When HfN (Fm-3m) is measured, the volume is 11.53 Å³/atom (diffraction). According to SevenNet-l3i5 (machine-learned potential), hexagonal hafnium(III) nitride (P63/mmc) has a volume per atom of 12 A^3/atom.

At the PBE+D3(BJ) level, 1T-SnSSe shows a volume per atom of 24 A^3/atom.

According to rev-vdW-DF2, hexagonal GaInTe2 (P-6m2) has a volume per atom of 33 A^3/atom.

According to MACE-MPA-0 (machine-learned potential), monoclinic Ga6P3SbAs2 (Pm) has a volume per atom of 23 A^3/atom.

At the PBE+D3(BJ) level, cubic HgLu2S4 (Fd-3m) shows a volume per atom of 24 A^3/atom.

According to PBE, monoclinic HgCd3Sb4S8Cl4 (Pm) has a volume per atom of 25 A^3/atom.

At the MACE-MPA-0+D3(BJ) (machine-learned potential) level, monoclinic TeSe (C2) (remark: doubtful: it relaxed to a cell whose proportions differ from the given one's by over 8%) shows a volume per atom of 28 A^3/atom.

At the PBE level, monoclinic VTi3O8 (Cm) shows a volume per atom of 12 A^3/atom.

At the PBE level, WMnAs (P4/nmm) shows a volume per atom of 14 A^3/atom.

At the MACE-MPA-0 (machine-learned potential) level, rhombohedral AlLuGa2O6 (R3) shows a volume per atom of 11 A^3/atom.

According to PBEsol, LaIrCd (P-62m) has a volume per atom of 22 A^3/atom.

At the PBE level, orthorhombic MoW (Cmmm) shows a volume per atom of 16 A^3/atom.

At the PET-OMat-S (machine-learned potential) level, rhombohedral NiAsO3 (R3m) shows a volume per atom of 14 A^3/atom.

At the MACE-MPA-0 (machine-learned potential) level, Ni3GeSi2 (Pmmn) shows a volume per atom of 12 A^3/atom.

At the PET-OMat-S (machine-learned potential) level, triclinic In12P6As3Bi2Sb (P1) shows a volume per atom of 30 A^3/atom.

According to PBE, monoclinic Ga3InAs4 (Cm) has a volume per atom of 25 A^3/atom.

According to PBE, trigonal AlInPAs (P3m1) has a volume per atom of 25 A^3/atom.

In the lab, MoS2 (R3m) shows a volume of 17.61 Å³/atom (diffraction). At the PET-OMat-S+D3(BJ) (machine-learned potential) level, 3R-moly disulfide shows a volume per atom of 17 A^3/atom.

When CdGa2Se4 (I-4) is measured, the volume is 25.28 Å³/atom (diffraction). At the PET-OMAD-S (machine-learned potential) level, defect chalcopyrite cadmium selenogallate shows a volume per atom of 25 A^3/atom.

Experimentally, Li3As (P63/mmc) has a volume of 16.27 Å³/atom (diffraction). At the MACE-MPA-0 (machine-learned potential) level, Li3As (P63/mmc) shows a volume per atom of 16 A^3/atom.

At the PET-OMat-S+D3(BJ) (machine-learned potential) level, trigonal Cd6SeSTe4 (P3) shows a volume per atom of 32 A^3/atom.

According to PET-OMat-S (machine-learned potential), monoclinic Al3Ga2InN6 (Cm) has a volume per atom of 12 A^3/atom.

Experimentally, C (P63/mmc) has a volume of 8.82 Å³/atom (diffraction). According to r2SCAN+rVV10, graphite (C) (P63/mmc) has a volume per atom of 9 A^3/atom.

At the PET-OMat-S (machine-learned potential) level, hexagonal VCsF4 (P-62m) shows a volume per atom of 19 A^3/atom.